Simulation summary

According to PET-MAD-S 1.6 (machine-learned potential), vacancy-ordered double perovskite K$_{2}$TiCl$_{6}$ has a mean atomic volume of 26.3 Å^3/atom. Measurements on it find a volume of 26.08 Å³/atom (diffraction).

According to MACE-MPA-0 (machine-learned potential), InAl$_{2}$F$_{9}$ (space group P4/mmm) (at 6 GPa) has a mean atomic volume of 13.8 Å^3/atom.

According to WC, CdAu$_{3}$ (space group Pm-3m) has a mean atomic volume of 17.5 Å^3/atom. Experimentally, CdAu3 (P4/mmm) has a volume of 17.46 Å³/atom (diffraction).

At the MACE-MPA-0 (machine-learned potential) level, YScN2 (space group P3m1) shows a mean atomic volume of 13.2 Å^3/atom.